Calculated properties

## L10 iron platinum [P4/mmm, tetragonal]
r²SCAN+rVV10 results
density of states within about 0.2 eV of the Fermi energy: 0.610 states/eV per atom
Fermi velocity averaged over the Fermi surface: 5.426 10⁵ m/s
near-EF spin polarization: -55.87 %
maximum atom-resolved spin moment: 3.248 μ_B
expt.: ordered moment = 2.8 μB (for Fe, by neutron diffraction, on a bulk sample)

## intermetallic Ta₂RuAl₃ [R-3m, rhombohedral], on the lattice of Hf2RuAl3
HISS results
density of states within about 0.2 eV of the Fermi energy: 0.518 states/eV per atom

## TiMoCu6 [P4/mmm]
r2SCAN results
density of states within about 0.2 eV of the Fermi energy: 0.526 states/eV per atom

## intermetallic Hg₂Pd₃ [C2/m, monoclinic], on the lattice of Hg2Ag3
HSE06 results
density of states within about 0.2 eV of the Fermi energy: 0.346 states/eV per atom